Simulation summary

Crystal; Symmetry; System; Functional; Remark; Result; experiment
tetragonal Be2Li2PSb; P4mm; in the Li2Be2PAs lattice; DFT-PBEsol; doubtful; "mean electronic relative permittivity 10.68; long-wavelength refractive index (mean over directions) 3.267"; -
MnP-type PdSi; Pnma; (100) biaxial strain, ε = -3.6%; r²SCAN-L; -; volume 14.6 Å³/atom; unstrained PdSi (Pnma): volume 14.65 Å³/atom (diffraction)